1. K2Pb(SeO4)2 (R-3m), (0001) surface: r2SCAN+rVV10 (remark: the crystal distorts in a learned potential) electron affinity E$_{ea}$ calculated with a semilocal XC functional 0.85 eV, ionization potential (semilocal DFT) 5.18 eV
2. Ga$_{3}$InSb$_{4}$(1 1 0) slab (P$\bar{4}$3m): r2SCAN+rVV10 electron affinity E$_{ea}$ calculated with a semilocal XC functional 4.26 eV, ionization potential (semilocal DFT) 4.62 eV
3. LuAgRb$_{2}$F$_{6}$(0 0 1) slab (I4/m): r2SCAN meta-GGA (remark: about 1.6 eV more on a face of like energy) electron affinity E$_{ea}$ calculated with a semilocal XC functional 1.03 eV, ionization potential (semilocal DFT) 4.49 eV
4. LiNbO3-type ZnSnO3 (R3c), (11-20) surface: r2SCAN+rVV10 electron affinity E$_{ea}$ calculated with a semilocal XC functional 5.78 eV, ionization potential (semilocal DFT) 7.80 eV
5. Ga$_{2}$S$_{3}$(0001) slab (R$\bar{3}$m): r2SCAN+rVV10 (remark: the crystal distorts in a learned potential) electron affinity E$_{ea}$ calculated with a semilocal XC functional 6.22 eV, ionization potential (semilocal DFT) 6.56 eV
6. HfBa$_{2}$O$_{4}$(0 0 1) slab (I4/mmm): r2SCAN meta-GGA electron affinity E$_{ea}$ calculated with a semilocal XC functional 0.01 eV, ionization potential (semilocal DFT) 3.85 eV
7. Ga$_{2}$ZnGeN$_{4}$(1 1 0) slab (I$\bar{4}$2m): r2SCAN+rVV10 electron affinity E$_{ea}$ calculated with a semilocal XC functional 3.98 eV, ionization potential (semilocal DFT) 6.19 eV
8. NiWO4 (P2/c), (010) surface: r2SCAN+rVV10 electron affinity E$_{ea}$ calculated with a semilocal XC functional 4.28 eV, ionization potential (semilocal DFT) 6.41 eV
9. rock-salt BaO (Fm-3m), (100) surface: r2SCAN+rVV10 electron affinity E$_{ea}$ calculated with a semilocal XC functional 0.86 eV, ionization potential (semilocal DFT) 3.13 eV [observed: BaO (Fm-3m): electron affinity = 0.57 eV, ionisation energy = 5 eV (photoemission threshold)]
10. Lu$_{2}$SiO$_{5}$(1 0 0) slab (P2$_{1}$/c): r2SCAN+rVV10 electron affinity E$_{ea}$ calculated with a semilocal XC functional 1.25 eV, ionization potential (semilocal DFT) 6.48 eV
11. Zr$_{2}$Gd$_{2}$O$_{7}$(1 0 0) slab (Fd$\bar{3}$m): r2SCAN+rVV10 (remark: a learned potential puts a cut that couldn't be used 0.79 J/m² lower) electron affinity E$_{ea}$ calculated with a semilocal XC functional -0.73 eV, ionization potential (semilocal DFT) 2.74 eV
12. MgS (F-43m), (110) surface: r2SCAN meta-GGA electron affinity E$_{ea}$ calculated with a semilocal XC functional 2.65 eV, ionization potential (semilocal DFT) 6.82 eV
13. ZnC$_{4}$N$_{2}$H$_{14}$Br$_{4}$(0 1 0) slab (P2$_{1}$/c): r2SCAN+rVV10 (remark: the crystal distorts in a learned potential) electron affinity E$_{ea}$ calculated with a semilocal XC functional 3.26 eV, ionization potential (semilocal DFT) 6.69 eV
14. Ag3Sn2Si3P6 (I-43m), (110) surface: r2SCAN+rVV10 (remark: a learned potential puts a cut that couldn't be used 0.14 J/m² lower) electron affinity E$_{ea}$ calculated with a semilocal XC functional 4.78 eV, ionization potential (semilocal DFT) 5.11 eV
15. Al$_{7}$GaLa$_{8}$O$_{24}$(1 1 0) slab (Pm$\bar{3}$m): r2SCAN meta-GGA electron affinity E$_{ea}$ calculated with a semilocal XC functional 2.30 eV, ionization potential (semilocal DFT) 6.32 eV
16. CdK$_{6}$Br$_{8}$(1 0 0) slab (Fm$\bar{3}$m): r2SCAN+rVV10 electron affinity E$_{ea}$ calculated with a semilocal XC functional 2.39 eV, ionization potential (semilocal DFT) 6.38 eV
17. LiSiON (Pca21), (010) surface: r2SCAN meta-GGA electron affinity E$_{ea}$ calculated with a semilocal XC functional -0.32 eV, ionization potential (semilocal DFT) 5.84 eV
18. cubic SnSrO$_{3}$(1 0 0) slab (Pm$\bar{3}$m): r2SCAN+rVV10 (remark: from the mean of two faces 0.7 eV apart) electron affinity E$_{ea}$ calculated with a semilocal XC functional 2.85 eV, ionization potential (semilocal DFT) 5.13 eV [observed: SnSrO3 (Pnma): ionisation energy = 8.024 eV (film, 11 nm, in situ UPS)]
19. Al$_{2}$BeSiN$_{4}$(0 1 0) slab (Pc): r2SCAN+rVV10 electron affinity E$_{ea}$ calculated with a semilocal XC functional 0.55 eV, ionization potential (semilocal DFT) 6.25 eV
20. ScAsTe(1 0 1) slab (Pnma): r2SCAN+rVV10 electron affinity E$_{ea}$ calculated with a semilocal XC functional 4.03 eV, ionization potential (semilocal DFT) 4.31 eV
21. Nb$_{2}$CoO$_{6}$(1 1 0) slab (P4$_{2}$/mnm): r2SCAN+rVV10 (remark: about 0.5 eV less on a face of like energy; the crystal distorts in a learned potential) electron affinity E$_{ea}$ calculated with a semilocal XC functional 4.92 eV, ionization potential (semilocal DFT) 6.40 eV
22. Tm2Ti2O7 (Fd-3m), (110) surface: r2SCAN meta-GGA (remark: 4f levels left out) electron affinity E$_{ea}$ calculated with a semilocal XC functional 3.19 eV, ionization potential (semilocal DFT) 6.39 eV
23. ZnCdSe$_{2}$(1 0 0) slab (P$\bar{4}$m2): r2SCAN+rVV10 electron affinity E$_{ea}$ calculated with a semilocal XC functional 4.60 eV, ionization potential (semilocal DFT) 5.89 eV
24. Bi$_{2}$O$_{2}$Te(1 1 2) slab (I4/mmm): r2SCAN+rVV10 electron affinity E$_{ea}$ calculated with a semilocal XC functional 4.28 eV, ionization potential (semilocal DFT) 4.44 eV
25. SnInCl$_{3}$(01$\bar{1}$2) slab (R$\bar{3}$): r2SCAN+rVV10 electron affinity E$_{ea}$ calculated with a semilocal XC functional 2.82 eV, ionization potential (semilocal DFT) 5.74 eV
26. Cd$_{2}$P$_{2}$O$_{7}$(0 1 1) slab (P$\bar{1}$): r2SCAN meta-GGA electron affinity E$_{ea}$ calculated with a semilocal XC functional 4.16 eV, ionization potential (semilocal DFT) 7.73 eV
27. Ca3MoO6 (R-3), (11-20) surface: r2SCAN meta-GGA (remark: from the mean of two faces 0.7 eV apart) electron affinity E$_{ea}$ calculated with a semilocal XC functional 2.46 eV, ionization potential (semilocal DFT) 5.44 eV
28. BaSb$_{2}$B$_{2}$O$_{7}$(0001) slab (R32): r2SCAN+rVV10 electron affinity E$_{ea}$ calculated with a semilocal XC functional 3.43 eV, ionization potential (semilocal DFT) 6.30 eV
29. MgLaH$_{5}$(1 1 1) slab (Cmcm): r2SCAN meta-GGA electron affinity E$_{ea}$ calculated with a semilocal XC functional 2.81 eV, ionization potential (semilocal DFT) 4.92 eV
30. Sc$_{2}$SrO$_{4}$(1 3 0) slab (Cmcm): r2SCAN+rVV10 electron affinity E$_{ea}$ calculated with a semilocal XC functional 1.56 eV, ionization potential (semilocal DFT) 4.84 eV
31. In$_{2}$C$_{3}$N$_{6}$(01$\bar{1}$2) slab (R$\bar{3}$c): r2SCAN+rVV10 electron affinity E$_{ea}$ calculated with a semilocal XC functional 4.12 eV, ionization potential (semilocal DFT) 6.76 eV
32. beta-CsBiS2 (P21/c), (100) surface: r2SCAN+rVV10 (remark: about 0.3 eV less on a face of like energy) electron affinity E$_{ea}$ calculated with a semilocal XC functional 2.28 eV, ionization potential (semilocal DFT) 4.21 eV